First-principles data

HSE06 predicts that Bi2PTe3I3 (space group P31m) has a calculated least direct gap of 1.53 eV.
HSE06 gives Ba2BiTaO6 (space group R-3) a calculated least direct gap of 3.65 eV and a calculated band gap with spin-orbit coupling of 2.98 eV. In the lab, Ba2BiTaO6 (R-3) shows a band gap of 3.2 eV (film, 40 nm, optical absorption).
r2SCAN+rVV10 predicts that CsRbCd2MnTe4(100) surface (space group Ima2) has an ionization potential of 2.87 eV.
r2SCAN predicts that TiW3N4 (space group Pm-3m) has a volume of 10.0 Å³/atom.